PbCu2SiS4 (Pc) (no spin) was studied in r²SCAN+rVV10, where its volume equals 20.1 Å³ per atom.

PdBa2F6 (Cmce) was studied in r²SCAN+rVV10, where its net magnetization equals 0.00 μ_B/atom.

Within Quantum ESPRESSO (PBE, equivalent core), the H-Si-CH2-Si-SH dimer configuration subjected to a strain of +1% is found to have a Si 2p binding energy shift of the right atom of 0.89 eV.

Within r²SCAN, Os2BaB2 (I4/mmm) is found to have a volume of 18.4 Å³ per atom.

Within r²SCAN+D4, germanium telluride (Pmn21) is found to have a net magnetization of 0.00 μ_B/atom.

ZnCuPt2 (I4/mmm) was studied in r²SCAN, where its calculated density equals 15.63 g cm⁻³, its decomposition energy ΔEd (compound minus competing phases) equals -12 meV atom⁻¹, its cohesive energy Ec equals 4.60 eV per atom and its DOS at EF equals 0.33 per eV per atom.

sodium lanthanum sulfide (I41/amd) was studied in r²SCAN, where its volume equals 25.6 Å³ per atom.

Within r²SCAN+rVV10, ErKTe2 (R-3m) is found to have a volume of 34.5 Å³ per atom. In the lab, it shows a volume of 34.06 Å³/atom (diffraction).

HF with trifluoroacetic acid, 270 °C, 3000 Pa was studied in B3LYP-D3(BJ) saddle energies with OrbMol vibrations in Eyring rates (remark: the pressure is the additive's, beside 1,000 Pa of HF), where its additive-assisted fraction of nitride ER equals 0.88 and its log10 of the selectivity toward nitride equals 3.48.

Ru2TlP2 (I4/mmm) was studied in a learned potential, which relaxed it where DFT didn't, where its MLIP-relaxed volume equals 19.34 Å³ per atom, its MLIP formation energy of the MLIP-relaxed structure equals -0.270 eV per atom and its energy above hull after MLIP-only relaxation equals 211 meV atom⁻¹.

C in Ga30In6N36 was studied in VASP (PBE+U), where its trap energy measured from the top of the valence band equals 0.9546 eV, its nonradiative hole capture barrier equals 0.394 eV, its log₁₀ of the hole capture coefficient Cp equals -9.00 cm³/s and its radiative electron capture rate constant equals 0.236 10⁻¹³ cm³/s.

Within r²SCAN, CdIBr (P-3m1) is found to have an optical dielectric constant calculated with r2SCAN of 4.39.

WS2 grown in a hydrogen ambient (10^−3.5 bar, 600 °C, anion share 0.3) with As at a doping level of 10^17.1 cm⁻³ and given a post-growth anneal at 425 °C was studied in VASP (PBEsol) (remark: hydrogen from H2 or its compound with the anion, whichever gives it the lower chemical potential), where its log10 of the free hole concentration p in cm⁻³ equals 16.87 and its chemical-potential supersaturation equals -0.204 eV.

ZrO2: monoclinic ZrO2 with 3 O removed, in charge state +1, structure f1cb01 was studied in r²SCAN, where its E − E_initial equals 0.17 eV.

Within GGA-PBE, Heusler BiPd2Y (compare: mixture) is found to have a volume per atom (PBE) of 20.96 Å³ per atom and a ΔEf (PBE) of -0.743 eV per atom.

Tm2Pd2Pb (P4/mbm) was studied in r²SCAN, where its ΔEf equals -0.92 eV per atom.

A (211)-oriented surface of Re3Ge3As4 (Im-3m) was studied in r²SCAN, where its γ_surf equals 1.27 J/m^2.

Within r²SCAN+rVV10, a (010)-oriented surface of β-zinc molybdate is found to have a semilocal IP of 7.28 eV and a χ (semilocal DFT) of 4.78 eV.

Within r²SCAN, ruthenium monophosphide (Pnma) is found to have a ΔEf of -0.63 eV per atom.

KGeCl3 (Pna21) was studied in r²SCAN+rVV10, where its ΔEf equals -1.52 eV per atom.

Na4Pt2B (I4/mmm) was studied in r²SCAN, where its net magnetization equals 0.00 μ_B/atom.

a WZ-GaP layer (thickness d = 20 µm, doping N = 4 × 10¹⁵ cm⁻³) was studied in VASP (PBE), where its VBD equals 204 V, its E_crit equals 0.511 MV/cm, its electric field for an electron ionisation coefficient of 10⁴ cm⁻¹ equals 0.543 MV/cm and its electron drift speed at breakdown equals 0.625 10⁷ cm/s.

BaSrCaF6 (P3m1) was studied in r²SCAN, where its calculated density equals 4.25 g cm⁻³, its decomposition energy ΔEd (compound minus competing phases) equals 39 meV atom⁻¹ and its cohesive energy Ec equals 5.43 eV per atom.

Within our DFT code (PBEsol), Si: the Si(001) surface with 1 C, 2 O and 3 H added, structure fbee50 is found to have an E − E_initial of -0.43 eV.

Within r²SCAN+rVV10, YTeO3F (P21/m) is found to have a highest hole effective mass in any crystal direction of 19.7 m_e, a separation ΔE between the top valence band and the next lower band at the hole band edge of 0.06 eV, a minimum energy separation to the next conduction band for states near the CBM of 1.55 eV, a smallest separation ΔE_min to the next band for near-edge hole states of 0.00 eV, an energy separation between the CBM and the opposite-spin conduction band edge of 0.00 eV and an energy separation between the VBM and the opposite-spin valence band edge of 0.00 eV.

Within r²SCAN, the (100) surface of LaSi2P2N7 (Pmn21) is found to have a γ_surf of 2.01 J/m^2.

Cd4SF6 (Fd-3m) was studied in r²SCAN, where its calculated density equals 5.63 g cm⁻³, its decomposition energy ΔEd (compound minus competing phases) equals 63 meV atom⁻¹ and its cohesive energy Ec equals 3.26 eV per atom.

Within r²SCAN, RhAgCs2F6 (Fm-3m) is found to have a volume of 17.3 Å³ per atom.

Mo2N (I41/amd) was studied in r²SCAN, where its ΔEf equals -0.32 eV per atom. In experiments on it, the formation enthalpy is -69.61 kJ/mol (powder, 298 K, combustion calorimetry).

KRh2Pb2 (I4/mmm) was studied in GGA-PBE, where its ΔEf equals -0.04 eV per atom.

Within r²SCAN, Ca3O2CN2 (P-3m1) is found to have a net magnetization of 0.00 μ_B/atom.

Pd3Au-coated rhenium (0001) at 180 °C under a strain of −0.5% was studied in RPBE harmonic vibrations, where its metal–CO stretching wavenumber at the top site equals 390 cm⁻¹ and its C-O bond stretching frequency of CO in the on-top position equals 2052 cm⁻¹.